DFT results

Ca8N2Bi2TeSe [Amm2, no. 38]
functional: PBEsol
formation energy: -1.26 eV atom⁻¹

In3AlP3As [Cm, no. 8]
functional: HSE06
remark: doubtful: it includes the strain energy of another functional's geometry
formation energy: -0.41 eV atom⁻¹

KCuO [I4/mmm, no. 139]
functional: HSE06
cell parameter a: 9.358 Å
length of lattice vector c: 5.503 Å
crystal density: 3.271 g/cm³
mean nearest-neighbour (NN) spacing: 2.127 Å
minimum first-shell distance around Cu: 1.827 Å
maximum first-shell bond length around copper: 1.827 Å
expt.: a = 9.35, c = 5.44 Å (diffraction); KCuO (KAgO type, I-4m2): density = 3.27 g/cm³ (directly measured density)

Ag2TiF6 [P-31m, no. 162]
functional: HSE06
calculated lowest direct bandgap: 4.721 eV

NaSrBi [F-43m, no. 216]
functional: HSE06
calculated lowest direct bandgap: 1.464 eV

Sr2AuAs [Fm-3m, no. 225]
functional: PET-OMat-S (machine-learned potential)
remark: without LO-TO splitting
highest Γ-point phonon frequency: 119 cm^-1

K3P [P6/mmm, no. 191]
functional: LDA
calculated VBM–CBM gap: 0.00 eV

Ag5BrI4 [I4/mmm, no. 139], (110)-plane biaxial strain: -2%
functional: r2SCAN
mean high-frequency relative permittivity: 6.277
n∞ (orientational average): 2.506

CaAuZn2Sn [I4mm, no. 107]
functional: vdW-DF-C09
remark: doubtful: it relaxed to a cell whose proportions differ from the given one's by over 8%
volume: 20.9 A^3/atom

MgZnHgO3 [P2/m, no. 10], +2% uniaxial strain parallel to [001]
functional: HSE06
calculated VBM–CBM gap: 2.29 eV

MgPbF6 [Fm-3m, no. 225]
functional: mBEEF
remark: doubtful
orientationally averaged effective hole mass (harmonic average): 3.115 m₀

FeCoAl2 [Fm-3m, no. 225]
functional: PET-OMAD-S (machine-learned potential)
bulk modulus: 184 GPa